Simulation summary

[r2SCAN meta-GGA] tetragonal YPt2Si2 (P4/nmm, tetragonal): calculated band gap = 0.00 eV [experiment: band gap = 0 eV (a metal, no gap)]
[r2SCAN meta-GGA] tetragonal TbRhSi3 (I4mm, tetragonal) (remark: 4f moments left out): net moment = 0.00 μB per atom
[r2SCAN meta-GGA] rutile SnO2: bulk modulus = 207 GPa [experiment: bulk modulus = 212.31 GPa (rutile, 298 K, adiabatic, Hill average from single-crystal constants, ultrasonic pulse)]
[DFT (PBE)] BaScSb (I4/mmm): net moment = 0.26 μB per atom
[a learned potential, on a structure that the potential relaxed and DFT didn't] cubic Os2ZrGa (Fm-3m, cubic): volume by a learned potential, on a structure that it relaxed and DFT didn't = 15.56 Å³ per atom, formation energy by a learned potential, on a structure that it relaxed and DFT didn't = -0.284 eV per atom, energy above rivals by a learned potential, on a structure that it relaxed and DFT didn't = 155 meV per atom
[an optimally tuned hybrid (PBE-based)] rhombohedral Na2GeTeO6 (R3, rhombohedral): tuned share of exact exchange at short range = 27.1 %, spread of the Wannier function that it's tuned on = 0.86 Å²
[DFT (PBE)] BaZnGe (P-6m2), (10-11) surface: surface energy = 0.64 J/m²
[HSE06 hybrid DFT] rhombohedral Pb3TiO6 (R3, rhombohedral): calculated band gap = 2.43 eV